First-principles data

cubic BaTiO$_{3}$ / WC / electron effective mass m*: 0.56 m0; vs measured: BaTiO3 (P4mm): electron mass 6.5 m_e
Li$_{2}$Ag$_{3}$In$_{3}$ (space group Cm, No. 8) / DFT (LDA) (remark: doubtful: the k-mesh, or the interpolation on it, may be too coarse) / density of states within about 0.2 eV of the Fermi energy: 0.297 states/eV per atom
Zn3SSeTe (space group No. 156) / Stillinger-Weber (force field) / lowest Γ-point phonon frequency excluding acoustic modes (imaginary reported as negative): 65.07 cm-1
ordered Ta$_{0.5}$Nb$_{0.5}$Ga$_{3}$ (space group P4/mmm, No. 123), +1.5% biaxial strain parallel to (001) / DFT (PBEsol) / density of states within about 0.2 eV of the Fermi energy: 0.166 states/eV per atom / total energy per atom referenced to zero strain: 6.847 meV atom⁻¹ / ⟨σ$_{∥}$⟩ (tension positive): 4.657 GPa
Fe$_{5}$Co$_{4}$Pd (space group P4/mmm, No. 123) / EAM (force field) (remark: doubtful: it relaxed to a cell whose proportions differ from the given one's by over 8%) / C$_{44}$: 118.9 GPa / Hill-averaged Poisson ratio: 0.347 / aggregate compressional wave velocity V$_{P}$: 5.483 km/s / shear sound speed (polycrystalline): 2.653 km/s / Debye temperature derived from elastic moduli: 390.9 K
Sr$_{3}$AuVO$_{6}$ (space group R$\bar{3}$c, No. 167) / PBE+U / magnetization M: 0.00 μB per atom
beta-GaAlO3 (space group C2/m) / DFT (LDA) (remark: doubtful: it includes the strain energy of another functional's geometry) / enthalpy of formation: -2.73 eV per atom
face-centered cubic Cu / DFT (PBE) / C$_{44}$: 78.19 GPa; vs measured: C44 75 GPa (from elastic measurements)
TiAlO3 (space group No. 161) / DFT (LDA) / magnetization M: 0.20 μB per atom
tetragonal SrC$_{2}$ (space group I4/mmm, No. 139) / DFT (PBEsol) (remark: without LO-TO splitting) / maximum zone-center phonon frequency (no LO-TO splitting): 1861 cm-1; vs measured: highest zone-centre phonon 1850 cm⁻¹ (powder)
CsRbO (space group F$\bar{4}$3m, No. 216), -1% biaxial strain parallel to (001) / GW (G₀W₀@PBEsol) / computed minimum direct band gap: 3.373 eV
Ni3AgCuIn (space group P-6m2), at 5 GPa / PET-OMat-S (machine-learned potential) / volume per atom: 13.4 Å³ per atom